Calculated properties

Task: estimate the PBEsol + spin-orbit coupling result for MgPt3 (space group Pm-3m, No. 221).
Answer: intrinsic resistivity at 300 K 19.0 μΩ cm

Q: What does DFT (r2SCAN) give for LaMg4Cu (space group P-62m, No. 189)?
A: The intrinsic resistivity at 300 K is 38.0 μΩ cm.

Q: What does DFT (r2SCAN) give for Ho2Au2In (space group P4/mbm, No. 127)?
A: The intrinsic resistivity at 300 K is 42.0 μΩ cm.

Q: What does DFT (r2SCAN) give for ordered W0.25Mo0.75 (space group R-3m, No. 166)?
A: The intrinsic resistivity at 300 K is 5.5 μΩ cm.

Task: estimate the PBEsol + spin-orbit coupling result for ThCu2 (space group P6/mmm, No. 191).
Answer: intrinsic resistivity at 300 K 31.0 μΩ cm

Task: estimate the DFT (r2SCAN) result for Y3AlC3 (space group Pmma, No. 51).
Answer: intrinsic resistivity at 300 K 34.0 μΩ cm

Task: estimate the DFT (r2SCAN) result for Ti2BN (space group Cmcm).
Answer: intrinsic resistivity at 300 K 28.0 μΩ cm

Task: estimate the DFT (PBEsol) result for Fe12CoGe3 (space group Pm-3m, No. 221).
Answer: intrinsic resistivity at 300 K 27.0 μΩ cm

Task: estimate the DFT (r2SCAN) result for LiCaSn (space group P-6m2, No. 187).
Answer: intrinsic resistivity at 300 K 54.0 μΩ cm

Q: What does DFT (r2SCAN) give for Ni2TaAl (space group Fm-3m)?
A: The intrinsic resistivity at 300 K is 63.0 μΩ cm.

Task: estimate the DFT (r2SCAN) result for Y5Ru2 (space group C2/c, No. 15).
Answer: intrinsic resistivity at 300 K 170.0 μΩ cm

Q: What does PBEsol + spin-orbit coupling give for Ca3Ir4Ge4 (space group I-43m, No. 217)?
A: The intrinsic resistivity at 300 K is 190.0 μΩ cm.
Experimentally, it has a resistivity of 400 μΩ cm (polycrystal, 300 K, four-probe).

Q: What does DFT (r2SCAN) give for Nb2BN (space group Cmcm)?
A: The intrinsic resistivity at 300 K is 24.0 μΩ cm.

Q: What does PBEsol + spin-orbit coupling give for Y2RhIrAl (space group Imm2, No. 44)?
A: The intrinsic resistivity at 300 K is 48.0 μΩ cm.

Task: estimate the PBEsol + spin-orbit coupling result for BaAuZn2Ge (space group I4mm, No. 107).
Answer: intrinsic resistivity at 300 K 21.0 μΩ cm

Q: What does PBEsol + spin-orbit coupling give for half-Heusler HfRuSb?
A: The intrinsic resistivity at 300 K is 49.0 μΩ cm.